| Formula | Symmetry | Case | Functional | Result | experimental value |
|---|---|---|---|---|---|
| ordered Sn0.25Ge0.5Si0.25O2 | Cmmm, orthorhombic | -1.5% uniaxial strain along [100] | DFT (PBEsol) | lattice parameter along the a axis 6.142 Å; lattice constant b 6.335 Å; length of lattice vector c 5.899 Å; density 6.077 g cm⁻³; average distance from each atom to its closest neighbor 1.854 Å; shortest Si–neighbor distance in the first coordination shell 1.775 Å | - |
| intermetallic NaAg4Bi2 | R-3m, rhombohedral | - | DFT (PBEsol) | lattice parameter along the a axis 4.718 Å; length of lattice vector c 24.73 Å; density 9.117 g cm⁻³; average distance from each atom to its closest neighbor 2.907 Å | - |
| Ag2CuAl | I-4m2 | - | DFT (PBEsol) | lattice parameter along the a axis 3.856 Å; length of lattice vector c 7.994 Å; density 8.555 g cm⁻³; average distance from each atom to its closest neighbor 2.727 Å | - |
| TiVO4 (titanium vanadium oxide) | Cmmm, orthorhombic | -2.4% biaxial strain in the (100) plane | DFT (PBEsol) | lattice parameter along the a axis 6.498 Å; lattice constant b 6.345 Å; length of lattice vector c 2.806 Å; density 4.674 g cm⁻³; average distance from each atom to its closest neighbor 1.895 Å; shortest V–neighbor distance in the first coordination shell 1.870 Å | - |
| NbW2MoSi8 | Cmmm | -1.5% biaxial strain in the (100) plane | DFT (r2SCAN) | lattice parameter along the a axis 4.584 Å; lattice constant b 7.778 Å; length of lattice vector c 8.982 Å; density 8.102 g cm⁻³; average distance from each atom to its closest neighbor 2.580 Å; shortest Si–neighbor distance in the first coordination shell 2.571 Å | - |
| intermetallic NiRu | R-3m, rhombohedral | +2.4% biaxial strain in the (0001) plane | DFT (PBEsol) | lattice parameter along the a axis 2.668 Å; length of lattice vector c 24.35 Å; density 10.60 g cm⁻³; average distance from each atom to its closest neighbor 2.514 Å; shortest Ru–neighbor distance in the first coordination shell 2.566 Å; longest Ru bond length in the first coordination shell 2.668 Å | - |
| intermetallic TiNiGa | P-62m, hexagonal | - | DFT-LDA | lattice parameter along the a axis 6.637 Å; length of lattice vector c 3.076 Å; density 7.483 g cm⁻³; average distance from each atom to its closest neighbor 2.449 Å | a = 6.798, c = 3.167 Å (diffraction) |
| Ta2Mo2S5Se3 | Pm | +0.5% biaxial strain in the (001) plane | PBE+D3(BJ) | lattice parameter along the a axis 5.701 Å; lattice constant b 3.294 Å; length of lattice vector c 12.23 Å; density 6.876 g cm⁻³; average distance from each atom to its closest neighbor 2.458 Å; shortest Mo–neighbor distance in the first coordination shell 2.418 Å | - |
| W3NbSe6Te2 | Pm, monoclinic | +1.6% uniaxial strain along [010] | PBE+D3(BJ) | lattice parameter along the a axis 5.815 Å; lattice constant b 3.426 Å; length of lattice vector c 12.94 Å; density 8.848 g cm⁻³; average distance from each atom to its closest neighbor 2.573 Å; shortest Te–neighbor distance in the first coordination shell 2.724 Å | - |
| YSc2N3 (yttrium scandium nitride) | Immm, orthorhombic | at 8 GPa | DFT (PBE) | lattice parameter along the a axis 3.239 Å; lattice constant b 4.612 Å; length of lattice vector c 9.742 Å; density 5.039 g cm⁻³; average distance from each atom to its closest neighbor 2.250 Å; shortest Y–neighbor distance in the first coordination shell 2.306 Å | - |
| TiHgNSb | P3m1, trigonal | at 6 GPa | DFT (PBE) | lattice parameter along the a axis 3.972 Å; length of lattice vector c 6.242 Å; density 7.483 g cm⁻³; average distance from each atom to its closest neighbor 2.141 Å; shortest Sb–neighbor distance in the first coordination shell 2.674 Å; longest Sb bond length in the first coordination shell 3.466 Å | - |
| Ni4Pd3Ge4Si | I4mm, tetragonal | - | DFT (r2SCAN) | lattice parameter along the a axis 5.273 Å; length of lattice vector c 11.86 Å; density 8.791 g cm⁻³; average distance from each atom to its closest neighbor 2.415 Å; shortest Pd–neighbor distance in the first coordination shell 2.397 Å; longest Pd bond length in the first coordination shell 2.768 Å | - |
| wurtzite InN | P63mc, hexagonal | - | DFT (r2SCAN) | lattice parameter along the a axis 3.551 Å; length of lattice vector c 5.728 Å; density 6.839 g cm⁻³; average distance from each atom to its closest neighbor 2.163 Å; shortest In–neighbor distance in the first coordination shell 2.163 Å; longest In bond length in the first coordination shell 2.173 Å | a = 3.545, c = 5.703 Å (wurtzite, 298 K), density 6810 kg/m³ (wurtzite, 300 K) |
| intermetallic AlAg | C2/m, monoclinic | +0.5% biaxial strain in the (100) plane | DFT (PBE) | lattice parameter along the a axis 9.657 Å; lattice constant b 2.955 Å; length of lattice vector c 4.806 Å; density 6.590 g cm⁻³; average distance from each atom to its closest neighbor 2.774 Å; shortest Ag–neighbor distance in the first coordination shell 2.774 Å | - |
| ordered In0.5Ga0.5S0.25Se0.75 | P3m1, trigonal | -2% uniaxial strain along [11-20] | PBE+D3(BJ) | lattice parameter along the a axis 3.843 Å; length of lattice vector c 16.36 Å; density 5.129 g cm⁻³; average distance from each atom to its closest neighbor 2.530 Å; shortest S–neighbor distance in the first coordination shell 2.406 Å; longest S bond length in the first coordination shell 2.432 Å | - |
| HfTiN2 | Pmmn | +3% biaxial strain in the (001) plane | DFT (PBEsol) | lattice parameter along the a axis 3.187 Å; lattice constant b 4.503 Å; length of lattice vector c 6.045 Å; density 9.739 g cm⁻³; average distance from each atom to its closest neighbor 2.171 Å; shortest Ti–neighbor distance in the first coordination shell 2.142 Å | - |
| NaSn5 | P-421m | - | DFT (r2SCAN) | lattice parameter along the a axis 6.355 Å; length of lattice vector c 8.895 Å; density 5.700 g cm⁻³; average distance from each atom to its closest neighbor 2.909 Å | a = 6.285, c = 8.794 Å |
| ordered CuGa0.5In0.5Se2 | I-4, tetragonal | +2.4% biaxial strain in the (001) plane | DFT (PBEsol) | lattice parameter along the a axis 5.798 Å; length of lattice vector c 11.01 Å; density 5.633 g cm⁻³; average distance from each atom to its closest neighbor 2.433 Å; shortest Ga–neighbor distance in the first coordination shell 2.457 Å; longest Ga bond length in the first coordination shell 2.457 Å | - |
| Rb2KInF6 | Fm-3m | - | DFT (r2SCAN) | lattice parameter along the a axis 9.126 Å; density 3.835 g cm⁻³; average distance from each atom to its closest neighbor 2.349 Å; shortest In–neighbor distance in the first coordination shell 2.076 Å; longest In bond length in the first coordination shell 2.076 Å | a = 9.091 Å (298 K, diffraction) |
| W2MoO9 (tungsten molybdenum oxide) | P-3m1, trigonal | +3% uniaxial strain along [0001] | DFT (r2SCAN) | lattice parameter along the a axis 5.320 Å; length of lattice vector c 6.784 Å; density 6.067 g cm⁻³; average distance from each atom to its closest neighbor 1.905 Å; shortest Mo–neighbor distance in the first coordination shell 1.902 Å; longest Mo bond length in the first coordination shell 1.902 Å | - |
| CdSn5Se6 | Cmm2 | -0.5% uniaxial strain along [010] | rVV10 | lattice parameter along the a axis 7.601 Å; lattice constant b 22.18 Å; length of lattice vector c 4.107 Å; density 5.658 g cm⁻³; average distance from each atom to its closest neighbor 2.900 Å; shortest Cd–neighbor distance in the first coordination shell 2.731 Å | - |
| BaZrIn6 | P4/mmm | +1% uniaxial strain along [001] | DFT (PBEsol) | lattice parameter along the a axis 4.625 Å; length of lattice vector c 9.397 Å; density 7.578 g cm⁻³; average distance from each atom to its closest neighbor 3.188 Å; shortest Ba–neighbor distance in the first coordination shell 3.271 Å; longest Ba bond length in the first coordination shell 3.439 Å | - |
| ordered Na0.5Li0.5Sn2As2 | P2/m, monoclinic | - | DFT (r2SCAN) | lattice parameter along the a axis 6.970 Å; lattice constant b 3.997 Å; length of lattice vector c 9.228 Å; density 5.344 g cm⁻³; average distance from each atom to its closest neighbor 2.741 Å; lattice parameter β (conventional cell) 103.5 deg | - |
| ordered Mg0.5Zn0.5O | P-4m2, tetragonal | -2.4% biaxial strain in the (110) plane | DFT (PBE) | lattice parameter along the a axis 3.292 Å; length of lattice vector c 4.454 Å; density 4.192 g cm⁻³; average distance from each atom to its closest neighbor 1.982 Å; shortest Zn–neighbor distance in the first coordination shell 1.998 Å; longest Zn bond length in the first coordination shell 1.998 Å | - |
| Ti2VTa2C5 (titanium vanadium tantalum carbide) | R-3m, rhombohedral | +1.5% biaxial strain in the (0001) plane | DFT (PBE) | lattice parameter along the a axis 3.138 Å; length of lattice vector c 37.31 Å; density 8.905 g cm⁻³; average distance from each atom to its closest neighbor 2.189 Å; shortest C–neighbor distance in the first coordination shell 2.148 Å; longest C bond length in the first coordination shell 2.233 Å | - |
| ordered Sn0.75Ge0.25O2 | Cmmm, orthorhombic | - | DFT (PBEsol) | lattice parameter along the a axis 6.613 Å; lattice constant b 6.640 Å; length of lattice vector c 6.277 Å; density 6.709 g cm⁻³; average distance from each atom to its closest neighbor 1.974 Å; shortest Sn–neighbor distance in the first coordination shell 2.033 Å | - |
| ordered In0.25Ga0.75Te0.5Se0.5 | P3m1, trigonal | at 4 GPa | PBE+D3(BJ) | lattice parameter along the a axis 3.887 Å; length of lattice vector c 15.67 Å; density 5.968 g cm⁻³; average distance from each atom to its closest neighbor 2.534 Å; shortest Ga–neighbor distance in the first coordination shell 2.406 Å; longest Ga bond length in the first coordination shell 2.608 Å | - |
| ScGa2B3N6 | P3m1, trigonal | - | DFT (PBE) | lattice parameter along the a axis 2.933 Å; length of lattice vector c 14.81 Å; density 4.529 g cm⁻³; average distance from each atom to its closest neighbor 1.704 Å | - |
| Sn3GeSi8 | Cm | +1% uniaxial strain along [010] | DFT (PBEsol) | lattice parameter along the a axis 14.97 Å; lattice constant b 4.071 Å; length of lattice vector c 9.656 Å; density 3.836 g cm⁻³; average distance from each atom to its closest neighbor 2.423 Å; shortest Sn–neighbor distance in the first coordination shell 2.545 Å | - |
| intermetallic Li4Sr | P63/mmc, hexagonal | - | DFT (PBE) | lattice parameter along the a axis 10.57 Å; length of lattice vector c 8.512 Å; density 1.395 g cm⁻³; average distance from each atom to its closest neighbor 3.052 Å; shortest Sr–neighbor distance in the first coordination shell 3.676 Å; longest Sr bond length in the first coordination shell 4.389 Å | - |
| Eu2InSi2 (europium indium silicide) | P4/mbm, tetragonal | - | PBE+U | lattice parameter along the a axis 7.336 Å; length of lattice vector c 4.727 Å | - |
| Al2Zn2InScO8 | Pm, monoclinic | at 3 GPa | DFT (PBE) | lattice parameter along the a axis 5.634 Å; lattice constant b 3.247 Å; length of lattice vector c 8.753 Å; density 5.021 g cm⁻³; average distance from each atom to its closest neighbor 1.945 Å; ⟨dNN⟩ (Zn site, 4-fold coordination) 1.984 Å | - |